DFT results

TaNbMoCr (space group F-43m), (110) surface, 6.6 Å film by DFT (r2SCAN) => work function φ 4.63 eV
MgCd5S2Te4 (space group Cm), neutral Mg interstitial, 24-atom cell, from the pure elements by PET-OMat-S+D3(BJ) (machine-learned potential) => ΔEf 0.48 eV
In₂Al₅GaB₂P₁₀ (space group Cm, No. 8) by DFT (r2SCAN) => hole eff. mass (directional harmonic avg.) 0.341 m_0
TiS₃ (space group Cmcm, No. 63), free-standing 2D crystal, 1-layer-thick film by HSE06+D3 => calculated band gap 1.10 eV; vs measured: bulk TiS3 (P21/m): band gap 0.9 eV (77 K, photocurrent spectroscopy)
(110) ordered CdSe₀.₅Te₀.₅ surface (space group I-42d, No. 122), 4.4 Å thick layer by HSEsol => ionization potential 6.12 eV
Pd5Al3 (space group Pbam), Ni substituting for Al (8-fold site), 1 in 12 by optB86b-vdW (remark: doubtful: it includes the strain energy of another functional's geometry) => substitution energy 1.54 eV
In₅GaTeSe₅ (space group Cm, No. 8) by PET-MAD-S 1.6+D3(BJ) (machine-learned potential) => volume per atom 29.5 A^3/atom
orthorhombic Ba₂In₂O₅, Pb(In) defect (6-fold site), site fraction 1/8 by PBE0 (remark: doubtful: the moment doesn't fit the electron count, so bands are partly filled on this k-mesh) => calculated largest spacing between adjacent energy levels near the Fermi level 0.933 eV, calculated electronic gap between occupied and empty levels 0.000 eV, net spin magnetisation per cell 0.750 Bohr magnetons, maximum local spin moment 0.149 Bohr magnetons; vs measured: Ba2In2O5 (Ima2): optical gap 2.94 eV (at an unstated temperature, by diffuse reflectance spectroscopy, on a polycrystal)